r2SCAN+rVV10 run on LiBaAs (P6_3/mmc, #194) finished: density = 4.50 g/cm3, formation energy with respect to competing phases = -50 meV/atom, cohesive energy per atom = 3.49 eV/atom
r2SCAN+rVV10 run on Cs6Tl4Ca5Cl20 (Imm2, #44) finished: mean atomic volume = 32 A^3/atom
phonons alone in r2SCAN, at 300 K run on BaAg2GeSi (I4mm, #107) finished: electronic mean free path ℓ at room temperature calculated with r²SCAN = 9.0 nm
DFT (r2SCAN) run on Sr2Mn2CuAs3 (P63/mmc) finished: magnetic moment per atom = 0.0 μ_B/atom
r2SCAN+rVV10 run on WO(P2O7) (C2/m, #12) finished: computed Kane energy EP of the lowest direct interband transition = 0.00 eV
rev-vdW-DF2 run on SnI2·3H2O (C2, #5) finished: computed E_gap = 1.8 eV
r2SCAN, from the optical spectrum run on Li7Ge2 (Cmmm) finished: conduction-electron plasma energy = 2.47 eV
r2SCAN+D4 run on Ta2O3BrCl3 (C2/m, #12) finished: lowest optic-mode frequency ω_opt,min = 30 cm-1, highest zone-centre vibrational frequency including the LO shift = 954 cm-1, total hyperbolic bandwidth = 651 cm-1, lowest polar phonon frequency = 39 cm-1
DFT (r2SCAN) run on Bi2HgSe2Cl4 (C2/m) finished: formation energy with respect to competing phases = -2 meV/atom
DFT (r2SCAN) run on ScNi2Al (Fm-3m, #225) finished: electron-phonon resistivity at 300 K = 13 micro-ohm cm
a learned potential, on a structure that the potential relaxed and DFT didn't run on CaPdSi3 (Cmmm, #65) finished: mean atomic volume of the structure optimised with a machine-learned potential and not with DFT = 18.03 A^3/atom, E_f (MLIP energy and geometry, not DFT-relaxed) = -0.467 eV/atom, ΔE_MLIP vs. competing phases (MLIP-relaxed, not DFT-relaxed) = 61 meV/atom
DFT (r2SCAN) run on CrV4CN4 (Amm2) finished: computed E_gap = 0.0 eV
r2SCAN+rVV10 run on TlCa2AsTe4 (Cmmm, #65) finished: magnetic moment per atom = 0.0 μ_B/atom
HSE06+D3 run on cubic BaZrO3 (Pm-3m, #221) finished: computed minimum direct band gap = 5.02 eV, density = 6.38 g/cm3, formation energy with respect to competing phases = -53 meV/atom [expt.: smallest direct gap 4.89 eV (cubic perovskite, UV-visible transmittance), density 6.26 g/cm³ (cubic, theoretical (X-ray) density)]
r2SCAN+rVV10 run on Li6SiAs (P4/mmm) finished: density = 2.08 g/cm3, cohesive energy per atom = 2.69 eV/atom, DOS(EF) = 0.194 per eV per atom
anisotropic Eliashberg theory in PBEsol run on ZrCu2Hg (Fm-3m, #225) finished: Tc obtained by solving the anisotropic Eliashberg equations = 0.0 K
hybrid DFT (HSE06) run on SrZnF4 (I41/a) finished: total (electronic + ionic) dielectric constant = 9
DFT (r2SCAN) run on ZrCuSn (P6_3mc, #186) finished: phonon-limited resistivity at room temperature along the most conductive direction (r2SCAN) = 21.42 micro-ohm cm, resistivity anisotropy ρ_max/ρ_min (r2SCAN) = 4.89, phonon contribution to the resistivity at 77 K (Ziman formula, r2SCAN meta-GGA) = 8.05 micro-ohm cm, temperature coefficient of the phonon-limited resistivity at room temperature in r2SCAN = 0.35 % per K, electron transport lifetime τtr at room temperature (Drude model, r2SCAN) = 13.1 fs, plasma energy ħω_p (r2SCAN) = 2.86 eV
r2SCAN+rVV10 with independent particles and HSE06's gap, where absorption reaches 1 per μm run on K2CuGaP2 (Pmmn, #59) (remark: by direct transitions alone, 0.08 eV above the indirect gap) finished: threshold energy hν for an absorption coefficient of 1 per micron = 0.81 eV
r2SCAN+rVV10 run on AcTe2Se (Cmcm, #63), no spin finished: density = 7.37 g/cm3, cohesive energy per atom = 4.36 eV/atom, DOS(EF) = 0.168 per eV per atom
r2SCAN+rVV10 run on AgInS2 (R-3m, #166) finished: magnetic moment per atom = 0.0 μ_B/atom
hybrid DFT (HSE06) run on KNa2In2As3 (P-4m2) finished: computed E_gap = 0.4 eV
hybrid DFT (HSE06) run on GaTeI (Pmn2_1, #31) finished: computed minimum direct band gap = 2.52 eV
hybrid DFT (HSE06) run on NaZnBN2 (I-4m2, #119) finished: computed E_gap = 2.5 eV
DFT-PBE run on Y2TiSb3 (R-3m, #166) finished: density = 5.98 g/cm3, formation energy with respect to competing phases = 77 meV/atom, cohesive energy per atom = 4.50 eV/atom, DOS(EF) = 0.63 per eV per atom
DFT-PBEsol run on Sc3Sb (Pm-3m) finished: computed E_gap = 0.0 eV
hybrid DFT (HSE06) run on NaBF4 (I4_1/a, #88) finished: magnetic moment per atom = 0.0 μ_B/atom
DFT (r2SCAN) run on Hg2Nb2O7 (P4_12_12, #92) finished: E_f = -2.0 eV/atom
DFT (r2SCAN) run on Rh2SbTe2 (P6_3/mmc, #194) finished: E_f = -0.5 eV/atom
DFT (r2SCAN) run on Li2ZnSe2 (P3m1, #156) finished: Pekar factor 1/ε∞ − 1/ε_0 for hot-carrier cooling = 0.1059
DFT (r2SCAN) run on Na11Li2Bi (P4/mmm) finished: E_f = -0.1 eV/atom
hybrid DFT (HSE06) run on NaVTeO6 (P3, #143) finished: computed E_gap = 3.2 eV